[DFT-HSE06] strontium iron oxide (SrFe2O4) (space group P2_1/m): theoretical lowest direct bandgap = 2.92 eV
[DFT-r2SCAN] MnNiPtAl intermetallic (space group F-43m): n(Al 3p) per atom summed over filled states = 2.6, centroid of the occupied Al 3p PDOS (E_F = 0) = -4.30 eV
[DFT-r2SCAN] La2Rh4CuSb3 (space group P-4m2): plasma frequency ω_p = 2.94 eV, r.m.s. Fermi speed = 4.02 ×10⁵ m/s, ρλ = 24.6 ×10⁻¹⁶ Ω m², ω_p,min = 2.07 eV, highest plasma frequency ω_p in any direction = 3.30 eV, figure of merit ρλ along the optimal transport axis = 19.1 ×10⁻¹⁶ Ω m²
[DFT-r2SCAN] VPt intermetallic (space group Pmma): theoretical band gap with SOC = 0.00 eV
[r2SCAN+rVV10 shifted to the HSE06 gap] potassium cerium iodide (KCeI4) (space group C2/m): long-wavelength refractive index = 1.79, ion-clamped dielectric constant = 3.22, n(589 nm) = 1.83, long-wavelength birefringence = 0.058, Δn at 589 nm = 0.066, Abbe coefficient = 32
[r2SCAN+rVV10] Ba3BiAs (space group Cmmm): nearest-neighbour Ba–As distance = 3.21 Å, nearest-neighbour Ba–Bi distance = 3.48 Å
[r2SCAN+rVV10] C7H5N5 (space group P2_1/m): volume per atom = 10.0 A^3/atom [expt.: volume = 10.90 Å³/atom (296 K, diffraction)]
[r2SCAN+U+rVV10] rubidium calcium cobalt chloride (Rb2CaCoCl6) (space group R-3m): nearest-neighbour Co–Cl distance = 2.44 Å, nearest-neighbour Ca–Cl distance = 2.67 Å, nearest-neighbour Rb–Cl distance = 3.60 Å
[DFT-r2SCAN] Mg4RhCu3 (space group P4/mmm): bulk elastic modulus = 88 GPa
[DFT-r2SCAN] C15 LaRu2 (space group Fd-3m) (remark: elastically unstable): crystallographic density D_x = 9.96 g/cm^3
[DFT-r2SCAN] Rb2CuCl2F4 (space group I4/mmm): formation energy = -1.95 eV per atom
[r2SCAN shifted to the HSE06 gap] strontium titanium oxide (SrTiO3) (space group Imma): long-wavelength refractive index = 2.23, ion-clamped dielectric constant = 4.97, n(589 nm) = 2.32, long-wavelength birefringence = 0.003, Δn at 589 nm = 0.003, Abbe coefficient = 18 [expt.: SrTiO3 (Pm-3m): refractive index = 2.3977 (at 610 nm), electronic permittivity = 6.2 (from n squared); SrTiO3 (phase not stated): size of the birefringence = 0.0024 (single crystal, fully 18O-substituted, approximate low-temperature maximum, under 1.40 kV/cm along [110], rotating analyzer)]
[DFT-r2SCAN] palladium gold telluride (Pd6AuTe) (space group Fm-3m): volume-specific absorption cross-section σ_abs/V of a small sphere in H₂O (400–700 nm) = 15 μm²/μm³, volume-specific absorption cross-section σ_abs/V of a small sphere in H₂O (700–1350 nm) = 3.8 μm²/μm³
[DFT-r2SCAN] lanthanum palladium copper germanide (La2PdCuGe2) (space group P-6m2): stiffness coefficient c11 = 155 GPa, stiffness coefficient c12 = 81.4 GPa, stiffness coefficient c13 = 50.7 GPa, stiffness coefficient c33 = 120 GPa, stiffness coefficient c44 = 37.9 GPa
[DFT-r2SCAN] TiV4Fe5 intermetallic (space group P4/mmm): Ti 3d partial density of states at the Fermi level per eV per Ti atom = 0.50, V 3d partial density of states at the Fermi level per eV per V atom = 0.79, Fe 3d partial density of states at the Fermi level per eV per Fe atom = 0.55
[DFT-r2SCAN] potassium lithium uranium oxide (K2Li4UO6) (space group P-3m1): n(K 3p) per atom summed over filled states = 5.9, K 3p-band center vs. VBM (occupied states) = -12.51 eV, n(U 6d) per atom summed over filled states = 1.9, U 6d-band center vs. VBM (occupied states) = -3.23 eV, n(U 5f) per atom summed over filled states = 2.5, U 5f-band center vs. VBM (occupied states) = -1.67 eV